With r2SCAN+U, we obtain for LiFeGe$_2$O$_6$ (C2/c) a ∂E$_g$/∂p of -0.2 meV/GPa, a calculated derivative of the band gap with respect to ln V of 0.02 eV, a calculated a$_V$ (lowest direct gap) of 0.00 eV, a relative change in magnetic moment per unit volumetric strain, (dM/M)/(dV/V) of 0.06 and a bulk modulus B of 99.2 GPa.
With r2SCAN+rVV10, we obtain for 1T-ZrS$_2$ a ∂E$_g$/∂p of -140 meV/GPa, a calculated derivative of the band gap with respect to ln V of 4.11 eV, a calculated a$_V$ (lowest direct gap) of 3.52 eV and a bulk modulus B of 29.4 GPa. Measurements on it find a bulk modulus of 32.7 GPa (powder, synchrotron XRD without pressure medium).
With r2SCAN+rVV10, we obtain for LaScTe$_3$ (Pnma) a ∂E$_g$/∂p of -32.4 meV/GPa, a calculated derivative of the band gap with respect to ln V of 1.60 eV, a calculated a$_V$ (lowest direct gap) of 1.60 eV and a bulk modulus B of 49.3 GPa.
With r2SCAN+U, we obtain for FeAu$_2$ScO$_6$ (C2/c) a ∂E$_g$/∂p of 20.1 meV/GPa, a calculated derivative of the band gap with respect to ln V of -2.70 eV, a relative change in magnetic moment per unit volumetric strain, (dM/M)/(dV/V) of 0.05 and a bulk modulus B of 134 GPa.
Calculations on Ba$_2$CaCu$_3$F$_{14}$ (C2/c) with r2SCAN yield a ∂E$_g$/∂p of -16.6 meV/GPa, a calculated derivative of the band gap with respect to ln V of 1.16 eV, a calculated a$_V$ (lowest direct gap) of 1.19 eV, a relative change in magnetic moment per unit volumetric strain, (dM/M)/(dV/V) of 0.01 and a bulk modulus B of 69.9 GPa.
With r2SCAN, we obtain for Ce$_2$N$_2$Se (P$\bar{3}$m1) a ∂E$_g$/∂p of 1.4 meV/GPa, a calculated derivative of the band gap with respect to ln V of -0.15 eV, a calculated a$_V$ (lowest direct gap) of -1.66 eV and a bulk modulus B of 113 GPa.
Calculations on BaY$_2$MgO$_5$ (Immm) with r2SCAN yield a ∂E$_g$/∂p of -3.5 meV/GPa, a calculated derivative of the band gap with respect to ln V of 0.48 eV, a calculated a$_V$ (lowest direct gap) of 0.55 eV and a bulk modulus B of 137 GPa.
Calculations on TaO(PO$_4$) (Cc) with r2SCAN yield a ∂E$_g$/∂p of -0.8 meV/GPa, a calculated derivative of the band gap with respect to ln V of 0.04 eV, a calculated a$_V$ (lowest direct gap) of 0.04 eV and a bulk modulus B of 49.7 GPa.
With r2SCAN, we obtain for CuGeO$_3$ (R$\bar{3}$) a ∂E$_g$/∂p of -3.1 meV/GPa, a calculated derivative of the band gap with respect to ln V of 0.23 eV, a calculated a$_V$ (lowest direct gap) of -0.30 eV, a relative change in magnetic moment per unit volumetric strain, (dM/M)/(dV/V) of -0.02 and a bulk modulus B of 74.2 GPa. When CuGeO3 (orthorhombic, Pmma) is measured, the bulk modulus is 39.5 GPa (hydrostatic pressure medium, high-pressure X-ray diffraction).
With r2SCAN, we obtain for Y$_2$TiS$_5$ (Pnma) a ∂E$_g$/∂p of -2.3 meV/GPa, a calculated derivative of the band gap with respect to ln V of 0.20 eV, a calculated a$_V$ (lowest direct gap) of 0.26 eV and a bulk modulus B of 89.6 GPa.
Calculations on C$_6$H$_8$AgIN$_2$ (P$\bar{1}$) with r2SCAN+rVV10 yield a ∂E$_g$/∂p of -51.8 meV/GPa, a calculated derivative of the band gap with respect to ln V of 0.62 eV, a calculated a$_V$ (lowest direct gap) of 0.43 eV and a bulk modulus B of 12.0 GPa.
With r2SCAN+rVV10, we obtain for Ba$_3$AlSb$_3$ (Cmce) a ∂E$_g$/∂p of -37.3 meV/GPa, a calculated derivative of the band gap with respect to ln V of 1.29 eV, a calculated a$_V$ (lowest direct gap) of 1.29 eV and a bulk modulus B of 34.5 GPa.
Calculations on Ti$_2$V$_2$O$_7$ (C2/m) with r2SCAN+U yield a ∂E$_g$/∂p of 4.8 meV/GPa, a calculated derivative of the band gap with respect to ln V of -0.67 eV, a calculated a$_V$ (lowest direct gap) of -0.31 eV, a relative change in magnetic moment per unit volumetric strain, (dM/M)/(dV/V) of 0.12 and a bulk modulus B of 138 GPa.
With r2SCAN, we obtain for LaZnPO (P4/nmm) a ∂E$_g$/∂p of -20.9 meV/GPa, a calculated derivative of the band gap with respect to ln V of 1.64 eV, a calculated a$_V$ (lowest direct gap) of 1.64 eV and a bulk modulus B of 78.2 GPa.
With r2SCAN+rVV10, we obtain for In$_5$As$_3$Se$_3$ (Pmm2) a ∂E$_g$/∂p of 44.5 meV/GPa, a calculated derivative of the band gap with respect to ln V of -1.71 eV, a calculated a$_V$ (lowest direct gap) of -1.72 eV and a bulk modulus B of 38.4 GPa.
With r2SCAN+rVV10, we obtain for CdSe (R3m) a ∂E$_g$/∂p of 41.5 meV/GPa, a calculated derivative of the band gap with respect to ln V of -2.24 eV, a calculated a$_V$ (lowest direct gap) of -2.24 eV and a bulk modulus B of 54.0 GPa. Experiment gives CdSe (P63mc) a pressure slope of the gap of 50 meV/GPa (direct gap) and a bulk modulus of 53.4 GPa.